Computed values

Crystal & Space group & System & Theory & Remark & Result & expt. \\
\hline
hexagonal LaPdTl & No. 189 & - & anisotropic Eliashberg theory in PBEsol & - & superconducting transition temperature from anisotropic Eliashberg theory 1.9 K & - \\
delafossite-type copper tantalum nitride & - & - & r²SCAN+rVV10 with independent particles and HSE06's gap, at long wavelengths & - & independent-particle birefringence Δn in the long-wavelength limit 0.252; long-wavelength refractive index (IPA) 3.35 & - \\
trigonal Bi₄SnTe₄ & No. 164 & - & HSE06 with spin-orbit coupling & - & energy gap E_g from HSE06 with spin-orbit interaction 0.11 eV; topological bandgap E_g,topo (HSE06) 0.00 eV & - \\
trigonal PdTe₃Se₂ & No. 164 & - & r²SCAN+rVV10 & - & total magnetic moment per atom 0.00 μB/atom & - \\
monoclinic CsPtHg & No. 11 & - & a learned potential, on a structure that the potential relaxed and DFT didn't & - & V_MLIP (MLIP-relaxed geometry, not DFT-relaxed) 30.07 Å3/atom; MLIP formation energy (MLIP-relaxed structure, no DFT relaxation) -0.103 eV/atom; ML-potential decomposition energy (negative if stable, structure relaxed by the potential and not by DFT) 92 meV per atom & - \\
rhombohedral Na₂PbSnF₆ & No. 146 & - & DFT (r2SCAN) & - & static relative permittivity 11.0 & - \\
tetragonal Ti₅SiSb₂ & No. 140 & - & DFT (r2SCAN) & - & charge-current spin polarization P_j (majority spin positive) 0.0 %; minimum directional plasma frequency 1.94 eV; largest principal value of the plasma frequency tensor 3.31 eV; ρλ product 19.8 10⁻¹⁶ Ω m²; best-axis resistivity scaling figure of merit ρ_0 × λ 12.6 10⁻¹⁶ Ω m²; worst-axis ρλ product 27.9 10⁻¹⁶ Ω m² & - \\
Mg3Si2Te6 & P-31c & - & G0W0 with the Wannier-Mott model (from r²SCAN) & - & G0W0-BSE energy of the first direct exciton 2.50 eV & - \\
Na4CdO3 & Imm2 & - & DFT (r2SCAN) & - & ρ_calc 3.49 g/cm³; energy relative to the most stable decomposition products 18 meV per atom; E_coh 3.08 eV/atom & - \\
hexagonal Ba₂CuSbF₂ & No. 194 & - & the Wannier-Mott model (on r²SCAN's masses and permittivity) & - & Wannier exciton Bohr radius a_X 18.5 Å; Wannier-Mott exciton binding energy 0.061 eV & - \\
rhombohedral ordered Sc₀.₅Al₀.₅N & No. 166 & - & DFT (r2SCAN) & - & formation energy per atom -1.36 eV/atom & - \\
orthorhombic Pb₂SnF₆ & No. 39 & - & DFT (r2SCAN) & - & optical permittivity ε_opt 3.45 & - \\
Tc3Al & P63/mmc & - & DFT (r2SCAN) & - & ρ_calc 9.33 g/cm³; energy relative to the most stable decomposition products 240 meV per atom; E_coh 5.70 eV/atom; D(E_F) 1.05 per eV per atom & - \\
orthorhombic UO₃ (uranium trioxide) & No. 63 & - & r²SCAN+rVV10 & - & total magnetic moment per atom 0.00 μB/atom & - \\
tetragonal MoPd₃Cu₂H & No. 123 & - & DFT (r2SCAN) & - & ρ_calc 10.61 g/cm³; E_coh 4.07 eV/atom; D(E_F) 0.452 per eV per atom & - \\
rhombohedral TiBH & No. 166 & - & DFT (r2SCAN) & - & plasma energy ħω_p (r2SCAN) 3.32 eV; electrical resistivity of a square nanowire 8 nm wide at 300 K (r2SCAN) 33.6 μΩ·cm; Ziman resistivity ρ_e-ph at T = 77 K 0.74 μΩ·cm; temperature coefficient of the phonon-limited resistivity at 300 K in r2SCAN 0.48 % per K; Drude relaxation time at 300 K (r2SCAN) 37.5 fs; resistivity anisotropy ρ_max/ρ_min (r2SCAN) 1.16 & - \\
tetragonal BaMg₂In₂ & No. 139 & wavelength: 300, thickness: 10 & DFT-PBEsol & - & minimum plasma frequency over polarization directions 4.18 eV; plasma frequency anisotropy ω_p,mid/ω_p,max along the principal axes 0.81; R(300 nm) 62 %; plasmonic quality factor −ε_1/ε_2 at 300 nm 1.06; CIELAB L* 79; red–green coordinate a* 2 & - \\
orthorhombic AgPbMgF₇ & No. 62 & - & DFT (r2SCAN) & - & optical permittivity ε_opt 2.82; lowest zone-center optical phonon frequency 21 cm^-1; highest phonon frequency at Γ with the non-analytical term correction 585 cm^-1; Pekar factor 1/ε_∞ − 1/ε_0 0.206 & - \\
orthorhombic ordered ZrNI₀.₅Br₀.₅ & No. 25 & - & r²SCAN+D4 & or more & maximum directional electron effective mass 50 m_e & - \\
orthorhombic LiRuPtGe & No. 62 & - & DFT-PBEsol & - & formation energy per atom -0.47 eV/atom & - \\
AuAlO2 & R-3m & - & r²SCAN with spin-orbit coupling & - & r²SCAN band gap including spin–orbit coupling 0.88 eV & - \\
trigonal Hf₂In₃CF₂ & No. 164 & - & a learned potential, which relaxed it where DFT didn't & - & average atomic volume at the MLIP-relaxed geometry 19.10 Å3/atom; ΔE_f (MLIP-only relaxation) -1.399 eV/atom; energy above hull (E_hull) from relaxation with only a machine learning interatomic potential 226 meV per atom & - \\
glaserite-type Na₂BaMg(PO₄)₂ & No. 164 & - & hybrid DFT (HSE06) & without LO-TO splitting & maximum zone-center phonon frequency (no LO-TO splitting) 1141 cm^-1 & - \\
CdSbBr2 & P-3m1 & - & r²SCAN+D4 & - & atomic volume 31.4 Å3/atom & - \\
Cs3PO4 & Imm2 & - & DFT (r2SCAN) & - & atomic volume 22.4 Å3/atom & - \\
tetragonal CaBiO₂Br & No. 107 & - & DFT (r2SCAN) & - & total magnetic moment per atom 0.00 μB/atom & - \\
hexagonal MgB & No. 194 & - & phonons alone in PBEsol, at 300 K & - & electron mean free path λ (300 K) 26.9 nm & - \\
rhombohedral ZnBe₄Se₅ & No. 160 & - & DFT (r2SCAN) & - & total magnetic moment per atom 0.00 μB/atom & - \\
rhombohedral PrTmCo₂O₆ & No. 146 & - & DFT (r2SCAN) & 4f levels left out & calculated band gap 0.89 eV & - \\
orthorhombic Zr₃Nb₂Si₃C & No. 40 & - & DFT (r2SCAN) & - & ρ_calc 6.37 g/cm³; energy relative to the most stable decomposition products 79 meV per atom; E_coh 6.59 eV/atom; D(E_F) 0.25 per eV per atom & - \\
tetragonal ordered Sr₀.₅Ca₀.₅PdH₂ & No. 123 & - & phonons alone in r²SCAN, at 300 K & - & electron mean free path λ at 300 K (r2SCAN) 14.5 nm & - \\
anatase-type tin dioxide & - & - & DFT (r2SCAN) & - & optical permittivity ε_opt 3.75 & SnO2 (P42/mnm): electronic permittivity = 4.05 (average over crystal directions) \\